Simulation summary

1. tetragonal Sc4Ru3Si (P4/mmm), (110) facet, 6.9 Å thin film: hybrid DFT (HSE06) work function 4.25 eV
2. scheelite-type LiBiF4, S(F), 1/16 substitution: r2SCAN+D4 substitution energy 5.33 eV
3. Au4CuGa, (010) slab, ~11 Å thick ({001} of the parent tetragonal lattice), outermost Au replaced by Ag: HSEsol (remark: doubtful) density of states within about 0.2 eV of the Fermi level 0.303 states/eV per atom
4. A15 Nb3Al (Pm-3n), Cr substituting for Nb, 1 in 24: DFT (PBEsol) substitution energy 0.61 eV
5. monoclinic Nb2Te3 (P21/m), V(Te)[0] (5-fold site), 30-atom host supercell: DFT (r2SCAN) density of states within about 0.4 eV of the Fermi level 0.481 states/eV per atom
6. orthorhombic Zr5TiZn6 (Cmmm), V(Zn)[0] (next to 1 Ti, 6 Zn and 7 Zr), 36-atom cell, chemical potentials of the pure elements: hybrid DFT (HSE06) (remark: doubtful: it includes the strain energy of another functional's geometry) defect formation energy 2.04 eV
7. Fe3Pt2Ni (P4/mmm), (110) surface, 3.7 Å film: DFT (r2SCAN) work function 4.86 eV
8. Sr2ScO3Cl (P4/nmm): hybrid DFT (HSE06) lattice constant a 4.086 Å, lattice constant c 14.18 Å, density 4.261 g/cm³, mean distance to the nearest neighbour 2.291 Å, shortest distance between two atoms 1.974 Å [expt.: a = 4.081, c = 14.111 Å (single crystal, X-ray diffraction)]
9. rhombohedral SrHgO2 (R-3m), V(Sr)[0], 28-atom cell, chemical potentials of the pure elements: DFT (r2SCAN) (remark: doubtful: it includes the strain energy of another functional's geometry) defect formation energy 10.34 eV
10. hexagonal V4GaGeC2 (P-6m2): DFT (PBEsol) (remark: without LO-TO splitting) top optical phonon 711 cm⁻¹
11. monoclinic TiNb3Co7Cu (Cm), V(Co)[0] (next to 6 Co), 36-atom cell, chemical potentials of the pure elements: PET-OMat-S (machine-learned potential) defect formation energy 2.09 eV
12. cubic Ta3Nb4Mo (Im-3m): HSE12+SOC volume 17.6 Å³ per atom